Computed values

PBE gives Hf2ZrMoO8 in P2 (remark: doubtful) a DOS within ~0.4 eV of E_F of 0.276 states/eV per atom, a spin polarization around the Fermi energy of 97.68 % and a largest atomic spin magnetic moment of 1.080 μB.

LAK gives In2AuSb3 in Cm (Cm-type ordering) a DOS within ~0.4 eV of E_F of 0.446 states/eV per atom.

r2SCAN+rVV10 gives Ta2Re2SeTe7 in P3m1 (under an applied pressure of 1.5 GPa) a DOS within ~0.4 eV of E_F of 0.663 states/eV per atom.

PBEsol gives Ti3Ta2Nb3C4 in P3m1 ((0001) in-plane biaxial strain of +3.6%) a DOS within ~0.4 eV of E_F of 0.771 states/eV per atom, an elastic strain energy of 48.38 meV per atom and an avg. in-plane stress (+ = tension) of 14.88 GPa.

PBE+D3(BJ) gives WSTe in Pm (-3% uniaxial strain along [010]) a DOS within ~0.4 eV of E_F of 0.329 states/eV per atom, an elastic strain energy of 8.698 meV per atom and a uniaxial stress (tension positive) of -4.156 GPa.

LDA predicts that HfTa3Si4 in Pmmn has a DOS within ~0.4 eV of E_F of 0.431 states/eV per atom.

PBE predicts that TaWN2 in P-3m1 has a DOS within ~0.4 eV of E_F of 0.414 states/eV per atom.

PBE gives Mn2FeCo9 in P4/mmm a DOS within ~0.4 eV of E_F of 1.429 states/eV per atom, a spin polarization around the Fermi energy of -27.17 % and a largest atomic spin magnetic moment of 2.657 μB.

r²SCAN predicts that IrNi3Si4 in Cc has a DOS within ~0.4 eV of E_F of 0.261 states/eV per atom.

WC predicts that CuAl5 in P-3m1 (constrained to the TiAl5 lattice) has a DOS within ~0.4 eV of E_F of 0.381 states/eV per atom.

WC predicts that magnetite (Fe3O4) in Fd-3m (at 8 GPa) has a DOS within ~0.4 eV of E_F of 0.505 states/eV per atom, a spin polarization around the Fermi energy of -54.89 % and a largest atomic spin magnetic moment of 3.292 μB. When Fe3O4 (Fd-3m) at ambient pressure is measured, the ordered moment is 3.7 μB (powder, for Fe, 298 K, B (octahedral) site, room temperature uncertain).

PBEsol gives Fe8PtNi3 in P-3m1 (+1.5% uniaxial strain along [0001], other dimensions held) a DOS within ~0.4 eV of E_F of 1.108 states/eV per atom, a spin polarization around the Fermi energy of -47.83 %, a largest atomic spin magnetic moment of 2.641 μB, an elastic strain energy of 2.651 meV per atom and a uniaxial stress (tension positive) of 5.288 GPa.

optB88-vdW predicts that Sc5Si3 in P6_3/mcm has a DOS within ~0.4 eV of E_F of 0.707 states/eV per atom.

vdW-DF-cx predicts that WTi3O8 in P2/m (remark: doubtful) has a DOS within ~0.4 eV of E_F of 0.398 states/eV per atom.

PBEsol predicts that RuCo3NiSi10 in Cm (under an applied pressure of 4 GPa) (remark: doubtful: the cells may differ in a second way, such as a distortion that only some of them made, so their differences needn't come from the stated change) has a DOS within ~0.4 eV of E_F of 0.296 states/eV per atom.

PBE predicts that Ag2Au7Sn2Bi in P3m1 (constrained to the Ag2Cu7Sn2Bi lattice) has a DOS within ~0.4 eV of E_F of 0.193 states/eV per atom.

r2SCAN+D3(BJ) predicts that NbWMo2S8 in Pmm2 (+1.5% shear strain between [100] and [001]) has a DOS within ~0.4 eV of E_F of 0.269 states/eV per atom, an elastic strain energy of 1.032 meV per atom and a shear stress τ of 1.231 GPa.

PBE gives MnZnO2 in P3m1 (FM spin arrangement) a DOS within ~0.4 eV of E_F of 0.102 states/eV per atom, a spin polarization around the Fermi energy of 73.47 % and a largest atomic spin magnetic moment of 4.002 μB.

PBE gives HfZrTi2Si2Ge2 in Pm a DOS within ~0.4 eV of E_F of 0.386 states/eV per atom.

r²SCAN gives delta-MoN in P63mc (started as P63mc) a DOS within ~0.4 eV of E_F of 0.375 states/eV per atom.

PBE+D3(BJ) gives NaCl-type cadmium(II) selenide (initial structure: Pnma) (remark: doubtful) a DOS within ~0.4 eV of E_F of 0.165 states/eV per atom.

PBEsol gives Pd4Se3S5 in R3 a DOS within ~0.4 eV of E_F of 0.579 states/eV per atom.

LAK gives Ti4CN in P2/c a DOS within ~0.4 eV of E_F of 0.500 states/eV per atom.

PBE predicts that orthorhombic lanthanum vanadium trioxide (+1% equibiaxial strain in (001), other strain components zero) has a DOS within ~0.4 eV of E_F of 0.499 states/eV per atom, a spin polarization around the Fermi energy of 97.99 %, a largest atomic spin magnetic moment of 1.770 μB, an elastic strain energy of 2.358 meV per atom and an avg. in-plane stress (+ = tension) of 3.441 GPa. Experiment gives unstrained LaVO3 (Pnma) an ordered moment of 1.2 μB (for V).

PBE+D3(BJ) gives Td-tungsten(IV) telluride (under uniaxial strain of -1% in the [010] direction) a DOS within ~0.4 eV of E_F of 0.278 states/eV per atom, an elastic strain energy of 1.168 meV per atom and a uniaxial stress (tension positive) of -1.570 GPa.

PBE gives SrFeO2 in P4/mmm (FM spin arrangement) a DOS within ~0.4 eV of E_F of 0.461 states/eV per atom, a spin polarization around the Fermi energy of -66.53 % and a largest atomic spin magnetic moment of 2.727 μB. In experiments on SrFeO2 (P4/mmm), the ordered moment is 3.6 μB (for Fe, at 10 K, by neutron diffraction, on a powder).

PBE gives CuMnO2 in P4/mmm (under an applied pressure of 4.5 GPa) a DOS within ~0.4 eV of E_F of 0.407 states/eV per atom and a largest atomic spin magnetic moment of 4.090 μB. Experimentally, CuMnO2 (triclinic low-temperature crednerite (C-1 setting), P-1) at ambient pressure has an ordered moment of 3.03 μB (for Mn, 4 K, neutron powder diffraction).

WC gives WNb3S7Se in P3m1 (under an applied pressure of 3 GPa) (remark: doubtful) a DOS within ~0.4 eV of E_F of 0.533 states/eV per atom.

PBEsol predicts that HfZrO2 in P321 has a DOS within ~0.4 eV of E_F of 0.075 states/eV per atom.

PBE predicts that Co6HfZr2Si6 in C2/m ((100) in-plane biaxial strain of +3%) has a DOS within ~0.4 eV of E_F of 0.697 states/eV per atom, an elastic strain energy of 22.80 meV per atom and an avg. in-plane stress (+ = tension) of 8.213 GPa.

WC predicts that IrNi7Si4 in P-3m1 has a DOS within ~0.4 eV of E_F of 0.515 states/eV per atom.

rev-vdW-DF2 gives As2I2F11 in C2 a DOS within ~0.4 eV of E_F of 0.171 states/eV per atom.